Crystal	Space group	Case	observed	Theory	Atomic volume [Å3/atom]
orthorhombic chromium cobalt boride (Cr2CoB2)	Immm, #71	-	-	r2SCAN	8.6
Lu6WO12	R-3	-	-	r2SCAN	12.9
monoclinic lithium ruthenium oxide (Li2RuO3)	C2/m, #12	C2 order with 50% unlike pairs	-	PBEsol	8.4
trigonal magnesium lutetium nickel phosphide (MgLuNi2P2)	P-3m1, #164	-	-	r2SCAN	15.2
tetragonal MoZn intermetallic	I4/mmm, #139	-	-	r2SCAN	14.8
Nb3Ru5Ni4	Pmmm	-1% biaxial strain in the (100) plane	-	PET-MAD-S 1.6 (machine-learned potential)	13.3
hcp Pd	P63/mmc	-	Pd (Fm-3m): volume 14.71 Å³/atom (diffraction)	r2SCAN	15.1
orthorhombic In2B3As3Sb2	Imm2, #44	-	-	r2SCAN	20.9